Computed values

formula  symmetry  case  theory  remark  result  experiment
SnBiSbTe4  C2/m  -  r2SCAN+rVV10  -  E_form -0.23 eV/atom  -
NbReSi  P31m  -  DFT-PBEsol  -  electronic density of states near the Fermi level (within about 0.4 eV) 0.582 states/eV per atom  -
InScZnO4  R3m  (11-20) surface, t_film = 8.5 Å  DFT-PBEsol  -  average nearest-neighbour interatomic distance 1.986 Å; vertical distance between the film's topmost and bottommost nuclei 6.975 Å; minimum nearest-neighbour distance 1.881 Å  -
HfTiGe2Si2  C2  (100) surface, t_film = 4.4 Å  DFT-PBEsol  -  work function φ 4.19 eV  -
HfTiC2  R-3m  P_{C} defect, 1/14 substitution  DFT-PBE  -  substitution energy E_sub 0.46 eV  -
Ga2Al2P3As  Cm  (010) surface, t_film = 7.8 Å  WC  doubtful: it includes the strain energy of another functional's geometry  surface energy σ 0.80 J/m2  -
Y2Sc4AlInN8  P-1  -  DFT-PBE  -  hole effective mass (harmonic mean over directions) 0.474 mₑ; YSc2InN4–YSc2AlN4 mixing energy (C2/m endmembers as reference) 8.872 meV atom⁻¹  -
Ge3N4  -  (0001) film, about 8 Å thick, with P for the outermost N  DFT-r2SCAN  -  E_vac − E_VBM 6.00 eV  -
WMoSi4  Cmmm  (100) surface, t_film = 11.4 Å  DFT-r2SCAN  -  surface energy σ 2.38 J/m2  -
Al2PSb  P3m1  (11-20) surface, 18.4 Å film  DFT-PBEsol  -  E_vac − E_VBM 4.65 eV  -
boron antimonide  -  ultrathin sheet  DFT-PBE  -  E_vac − E_VBM 4.43 eV  -
ε-Au3In  -  -  DFT-PBEsol  -  atomic volume 17.9 Å^3/atom  volume = 17.98 Å³/atom (diffraction)